Calculations on monoclinic ordered Cs2Si2Te1.5Se3.5 (Cc, #9) with r2SCAN+rVV10 yield a formation enthalpy of -0.89 eV atom⁻¹.
Calculations on hexagonal Mg2BN2Cl (P63/mmc, #194) with HSE06 yield a formation enthalpy of -1.24 eV atom⁻¹.
With r2SCAN, we obtain for TaMo3 (P4/nmm) a formation enthalpy of -0.14 eV atom⁻¹.
Calculations on In4S5 (I4/m) with r2SCAN+rVV10 yield a formation enthalpy of -0.67 eV atom⁻¹.
With r2SCAN, we obtain for monoclinic CsNb3Se3 (P21/m, #11) a formation enthalpy of -0.97 eV atom⁻¹.
With HSEsol, we obtain for WO3 (Aea2) a formation enthalpy of -2.16 eV atom⁻¹. When WO3 (P21/c) is measured, the formation enthalpy is -842.9 kJ/mol.
Calculations on tetragonal Hf3Ir4Al (P4/mmm, #123) with PBEsol yield a formation enthalpy of -0.92 eV atom⁻¹.
With r2SCAN+rVV10, we obtain for orthorhombic InGa2N3 (Imm2, #44) a formation enthalpy of -0.49 eV atom⁻¹.
With r2SCAN+rVV10, we obtain for triclinic (BF3)(CF4)2(ClO2F) (P1, #1) a formation enthalpy of -1.86 eV atom⁻¹.
With r2SCAN+rVV10, we obtain for FeRuTe2Se2 (Pm) a formation enthalpy of -0.32 eV atom⁻¹.
Calculations on BeSiSb2 (I-42d) with r2SCAN+rVV10 yield a formation enthalpy of 0.04 eV atom⁻¹.
With PBEsol, we obtain for tetragonal NbMoGa6 (P4/mmm, #123) a formation enthalpy of -0.24 eV atom⁻¹.
Calculations on trigonal CaMg2P2 (P-3m1, #164) with r2SCAN yield a formation enthalpy of -1.15 eV atom⁻¹.
Calculations on CaZnGaAs2 (R-3m) with r2SCAN yield a formation enthalpy of -0.78 eV atom⁻¹.
Calculations on hexagonal HfTaN2 (P63/mmc, #194) with r2SCAN yield a formation enthalpy of -1.47 eV atom⁻¹.
Calculations on Ga4Al (I4/m) with r2SCAN yield a formation enthalpy of 0.14 eV atom⁻¹.
Calculations on monoclinic HfPd2Au3 (C2/m, #12) with r2SCAN yield a formation enthalpy of -0.42 eV atom⁻¹.
Calculations on trigonal Ta3V6WGe2 (P3m1, #156) with PBEsol yield a formation enthalpy of -0.25 eV atom⁻¹.
With r2SCAN, we obtain for hexagonal Cu3Ag3Sn2 (P-6m2, #187) a formation enthalpy of 0.11 eV atom⁻¹.
Calculations on Bi12SiO20 (I23) with HSE06 yield a formation enthalpy of -1.29 eV atom⁻¹.
Calculations on NaLi5P2 (P4/mmm) with r2SCAN+rVV10 yield a formation enthalpy of -0.70 eV atom⁻¹.
With HSE06, we obtain for orthorhombic MnAl4As2P2Se (Imm2, #44) a formation enthalpy of -0.72 eV atom⁻¹.
Calculations on rhombohedral TlCu3In6SnSe13 (R3, #146) with r2SCAN+rVV10 yield a formation enthalpy of -0.55 eV atom⁻¹.
With HSE06, we obtain for Lu4HfGe2O12 (Pmmn) a formation enthalpy of -3.10 eV atom⁻¹.
With r2SCAN+rVV10, we obtain for monoclinic ordered Hg0.4Zn0.6Se (P21, #4) a formation enthalpy of -0.58 eV atom⁻¹.
With r2SCAN+rVV10, we obtain for rhombohedral Sc3SiB5 (R32, #155) a formation enthalpy of -0.83 eV atom⁻¹.
With HSE06+D3, we obtain for trigonal GaAsHI (P3m1, #156) a formation enthalpy of -0.26 eV atom⁻¹.
With HSE06, we obtain for hexagonal LuWB4 (P6/mmm, #191) a formation enthalpy of -0.52 eV atom⁻¹.
Calculations on triclinic Mn3Te (P-1, #2) with r2SCAN yield a formation enthalpy of 0.01 eV atom⁻¹.
Calculations on monoclinic CuVMoO6 (C2, #5) with r2SCAN yield a formation enthalpy of -1.95 eV atom⁻¹.
Calculations on orthorhombic CsZnBrCl2 (Pnma, #62) with r2SCAN+rVV10 yield a formation enthalpy of -1.70 eV atom⁻¹.
Calculations on MgGa(CN2)2F (P-1) with r2SCANh yield a formation enthalpy of -0.80 eV atom⁻¹.